Task: estimate the HSE06 hybrid DFT result for Rb12Na5MoBi5Cl in Amm2.
Answer: calculated minimum direct band gap 0.86 eV

Task: estimate the r2SCAN meta-GGA result for MgAs2O6 in C2/c.
Answer: calculated minimum direct band gap 3.90 eV and bandgap calculated with spin–orbit coupling (SOC) 3.90 eV

Q: What does HSE06 hybrid DFT give for LiSbS2 in Pnma?
A: The calculated minimum direct band gap is 2.34 eV, the bandgap calculated with spin–orbit coupling (SOC) is 2.31 eV, the D_calc is 3.61 g/cc and the formation energy with respect to competing phases is -13 meV atom⁻¹.

Task: estimate the HSE06 hybrid DFT result for molybdenum sulfide selenide in P-3m1.
Answer: calculated minimum direct band gap 1.99 eV

Q: What does HSE06 hybrid DFT give for cesium metagermanate in Cmcm?
A: The calculated minimum direct band gap is 4.65 eV, the D_calc is 4.73 g/cc and the formation energy with respect to competing phases is 37 meV atom⁻¹.

Q: What does HSE06 hybrid DFT give for β-gallium(III) selenide?
A: The calculated minimum direct band gap is 2.13 eV and the bandgap calculated with spin–orbit coupling (SOC) is 2.07 eV.
In the lab, it shows a band gap of 1.98 eV (β, 300 K, electrical).

Q: What does HSE06 hybrid DFT give for Sr2CoTaO6 in P-62c?
A: The calculated minimum direct band gap is 4.39 eV and the bandgap calculated with spin–orbit coupling (SOC) is 4.31 eV.

Task: estimate the HSE06 hybrid DFT result for cubic BAs in F-43m.
Answer: calculated minimum direct band gap 4.11 eV
In experiments on it, the smallest direct gap is 4.12 eV (298 K, ellipsometry).

Q: What does HSE06+D3 give for AgHg2InTe4 in I-42m?
A: The calculated minimum direct band gap is 0.58 eV, the bandgap calculated with spin–orbit coupling (SOC) is 0.31 eV, the D_calc is 7.16 g/cc and the formation energy with respect to competing phases is 5 meV atom⁻¹.

Task: estimate the HSE06 hybrid DFT result for BeZnSi2As4 in I-4.
Answer: calculated minimum direct band gap 1.77 eV, bandgap calculated with spin–orbit coupling (SOC) 1.66 eV, D_calc 4.42 g/cc and formation energy with respect to competing phases 13 meV atom⁻¹

Q: What does HSE06 hybrid DFT give for Na2Ge2O5 in Ima2?
A: The calculated minimum direct band gap is 2.16 eV and the bandgap calculated with spin–orbit coupling (SOC) is 2.16 eV.

Task: estimate the HSE06 hybrid DFT result for BiNiO(AsO4) in P-1.
Answer: calculated minimum direct band gap 4.47 eV, D_calc 6.65 g/cc and formation energy with respect to competing phases -16 meV atom⁻¹

Q: What does HSE06 hybrid DFT give for KVN2 in C2/c?
A: The calculated minimum direct band gap is 2.27 eV.

Q: What does HSE06 hybrid DFT give for Ga3Te2Se in Cm?
A: The calculated minimum direct band gap is 1.34 eV.
Experiment gives Ga3Te2Se (alloy, C2/m) a band gap of 1.78 eV (nanostructure, room-temperature photoluminescence).

Task: estimate the HSE06 hybrid DFT result for Al2O2(TeO3) in P-1.
Answer: calculated minimum direct band gap 4.45 eV

Task: estimate the HSE06 hybrid DFT result for CaGaSnN3 in Cc.
Answer: calculated minimum direct band gap 2.57 eV, bandgap calculated with spin–orbit coupling (SOC) 2.57 eV, D_calc 5.17 g/cc and formation energy with respect to competing phases 22 meV atom⁻¹

Task: estimate the HSE06 hybrid DFT result for SrTaOF5 in Pmmn.
Answer: calculated minimum direct band gap 6.16 eV

Q: What does HSE06 hybrid DFT give for Sn7H in P-3m1?
A: The calculated minimum direct band gap is 0.05 eV.

Task: estimate the r²SCAN+rVV10 result for Tl3CdICl4 in C2/m.
Answer: calculated minimum direct band gap 2.81 eV

Q: What does HSE06 hybrid DFT give for Y2CoMnO6 in P21/c?
A: The calculated minimum direct band gap is 1.89 eV, the D_calc is 6.02 g/cc and the formation energy with respect to competing phases is 59 meV atom⁻¹.

Q: What does r²SCAN+U+rVV10 give for CuSi2O4(OH) in P-1?
A: The calculated minimum direct band gap is 2.17 eV.

Q: What does HSE06 hybrid DFT give for ordered HgGe0.5Si0.5P2 in I-4?
A: The calculated minimum direct band gap is 1.43 eV, the bandgap calculated with spin–orbit coupling (SOC) is 1.42 eV, the D_calc is 5.98 g/cc and the formation energy with respect to competing phases is 0 meV atom⁻¹.

Task: estimate the r²SCAN+U+rVV10 result for W5Re2O22 in P-1.
Answer: calculated minimum direct band gap 1.95 eV and bandgap calculated with spin–orbit coupling (SOC) 1.87 eV

Task: estimate the HSE06 hybrid DFT result for tetragonal arsenic pentoxide.
Answer: calculated minimum direct band gap 3.69 eV and bandgap calculated with spin–orbit coupling (SOC) 3.69 eV

Task: estimate the HSE06 hybrid DFT result for barium digermanate in Cmce.
Answer: calculated minimum direct band gap 3.97 eV, bandgap calculated with spin–orbit coupling (SOC) 3.97 eV, D_calc 6.12 g/cc and formation energy with respect to competing phases 59 meV atom⁻¹

Task: estimate the HSE06 hybrid DFT result for Hf2ZrO6 in Pbcn.
Answer: calculated minimum direct band gap 6.23 eV, D_calc 8.15 g/cc and formation energy with respect to competing phases 27 meV atom⁻¹

Q: What does HSE06 hybrid DFT give for TiSb2O6(OH)2 in C2/m?
A: The calculated minimum direct band gap is 2.42 eV.

Task: estimate the HSE06 hybrid DFT result for CsRbS in Pnma.
Answer: calculated minimum direct band gap 3.28 eV and bandgap calculated with spin–orbit coupling (SOC) 3.27 eV

Q: What does HSE06 hybrid DFT give for lead(II) oxide in Ibam?
A: The calculated minimum direct band gap is 3.15 eV.
Measurements on PbO (P4/nmm) find a smallest direct gap of 2.84 eV (300 K, optical absorption).

Task: estimate the HSE06 hybrid DFT result for Zn2Ga2S5 in P2_1.
Answer: calculated minimum direct band gap 3.49 eV and bandgap calculated with spin–orbit coupling (SOC) 3.48 eV

Q: What does HSE06 hybrid DFT give for La2NSeF in P2_1/m?
A: The calculated minimum direct band gap is 3.11 eV and the bandgap calculated with spin–orbit coupling (SOC) is 2.84 eV.

Q: What does HSE06 hybrid DFT give for GaTeCl in Pnnm?
A: The calculated minimum direct band gap is 3.16 eV and the bandgap calculated with spin–orbit coupling (SOC) is 2.85 eV.